* Ga2AlP3 [I-4m2], on the lattice of In2AlP3: r²SCAN+D3(BJ) calculated Eg 1.5 eV
* delafossite AgInO₂, at 8 gigapascals: DFT-PBEsol elastic stiffness coefficient c33 396.5 GPa, elastic stiffness coefficient c44 2.61 GPa, Poisson's ratio (Hill) 0.428
* wurtzite AlP [No. 186]: DFT-PBEsol (remark: without LO-TO splitting) maximum zone-center phonon frequency (no LO-TO splitting) 433 cm^-1
* body-centered cubic Au: PW91 volume 18 Å3/atom [measured: Au (Fm-3m): volume 16.88 Å³/atom (293 K, diffraction)]